When PtSb [F-43m] is calculated with r²SCAN, the average volume per atom is 26.3 Å^3/atom. In experiments on PtSb (P63/mmc), the volume is 20.20 Å³/atom (diffraction).

When Mg2ZnO3 [P-3m1] (+2% biaxial strain in the (0001) plane) is calculated with rigid-ion Morse (force field), the strain energy per atom is 6.882 meV per atom and the mean biaxial stress (tension positive) is 4.697 GPa.